At the DFT-PBEsol level, ZrSiC2 (P3m1) shows a lattice constant a of 3.306 Å and a c-axis length of 16.68 Å.
According to DFT-PBE, WHfO5 (Pm) has a lattice constant a of 3.914 Å, a unit-cell parameter b of 3.825 Å, a c-axis length of 6.659 Å, a D_calc of 7.470 g/cc, an average nearest-neighbour interatomic distance of 1.906 Å and a mean interatomic distance between tungsten and its 6 nearest neighbouring atoms of 1.937 Å.
According to DFT-PBEsol, vanadium replacing niobium in niobium(IV) pyrophosphate (NbP2O7) (Pa-3) (1 in 4) has a lattice constant a of 8.300 Å, a ⟨d⟩ from the doped site to its 6 NNs of 2.000 Å and a per-atom volume change ΔV/V0 of -1.911 %.
At the DFT (r2SCAN) level, tin replacing hafnium (Sn(Hf)) (next to 6 N) in Hf4CN3 (Pm-3m) (1 in 16) shows a lattice constant a of 4.573 Å, a ⟨d⟩ from the doped site to its 6 NNs of 2.385 Å and a per-atom volume change ΔV/V0 of 2.122 %.
At the DFT-PBE level, lead replacing indium (Pb(In)) (site 3 of 3) in ordered In0.75Ga0.25N (Pm) (16.7% Pb) shows a lattice constant a of 5.750 Å, a unit-cell parameter b of 3.501 Å, a c-axis length of 6.080 Å, a ⟨d⟩ from the doped site to its 4 NNs of 2.268 Å and a per-atom volume change ΔV/V0 of 2.952 %.
According to DFT-PBEsol, phosphorus replacing arsenic (P(As)) (next to 1 Ga and 3 In) in CuPt-ordered In0.5Ga0.5As (R3m) (1 in 14) has a lattice constant a of 4.145 Å, a c-axis length of 20.40 Å, a ⟨d⟩ from the doped site to its 4 NNs of 2.485 Å and a per-atom volume change ΔV/V0 of -0.808 %.
According to DFT-PBEsol, PbBa2As2 (Cmc21) has a lattice constant a of 4.471 Å, a unit-cell parameter b of 20.64 Å, a c-axis length of 7.213 Å, a D_calc of 6.303 g/cc, an average nearest-neighbour interatomic distance of 2.991 Å and a min. internuclear distance of 2.763 Å.
At the DFT-PBEsol level, BAlAsSb (R3m) shows a lattice constant a of 3.842 Å, a c-axis length of 19.26 Å, a D_calc of 4.745 g/cc, an average nearest-neighbour interatomic distance of 2.228 Å and an average distance between each As atom and its closest neighbour of 2.086 Å.
According to DFT-PBEsol, tellurium replacing iodine (Te(I)) in Mg2AsI (P3m1) (under -0.75% of biaxial strain in the (0001) plane (on the ordered crystal's own axes), 11.1% Te) has a lattice constant a of 4.390 Å, a c-axis length of 7.423 Å, a ⟨d⟩ from the doped site to its 3 NNs of 2.769 Å and a per-atom volume change ΔV/V0 of 0.133 %.
At the DFT-PBE level, Ga2CO (P3m1) shows a lattice constant a of 3.338 Å and a c-axis length of 5.318 Å.
At the DFT-PBEsol level, I substituting for Se (site 2 of 3) in Pb4SnSe5 (R-3m) (1 in 20) shows a lattice constant a of 4.318 Å, a c-axis length of 52.71 Å, a ⟨d⟩ from the doped site to its 6 NNs of 3.259 Å and a per-atom volume change ΔV/V0 of 1.478 %.
At the DFT-PBEsol level, a (110)-oriented film of iron platinum (FePt) (about 8 Å thick) shows a lattice constant a of 3.717 Å, a unit-cell parameter b of 3.798 Å, an average nearest-neighbour interatomic distance of 2.609 Å and a distance between the outermost atomic planes of 5.635 Å.
At the DFT (LDA) level, thortveitite (Sc2Si2O7) (C2/m) shows a lattice constant a of 6.429 Å, a unit-cell parameter b of 8.417 Å, a c-axis length of 4.674 Å, a D_calc of 3.471 g/cc, an average nearest-neighbour interatomic distance of 1.705 Å and a cell angle beta (conventional cell) of 102.5 °. In the lab, Sc2Si2O7 (C2/m) shows a = 6.505, b = 8.501, c = 4.68 Å (295 K, powder X-ray diffraction, on the paper's own axes) and a density of 3.39 g/cm³.
According to DFT-PBEsol, α-quartz SiO2 (P3121) has a lattice constant a of 4.958 Å, a c-axis length of 5.452 Å, a D_calc of 2.579 g/cc, an average nearest-neighbour interatomic distance of 1.621 Å and a mean interatomic distance between silicon and its 4 nearest neighbouring atoms of 1.623 Å. Experiment gives it a = 4.9, c = 5.4 Å (quartz, single crystal) and a density of 2.7 g/cm³ (quartz, 298 K).
At the PBE+D3(BJ) level, HfSSe (P3m1) shows a lattice constant a of 3.664 Å and a c-axis length of 23.66 Å.
At the DFT-PBEsol level, InCa (I4/mmm) shows a lattice constant a of 7.249 Å and a c-axis length of 8.306 Å.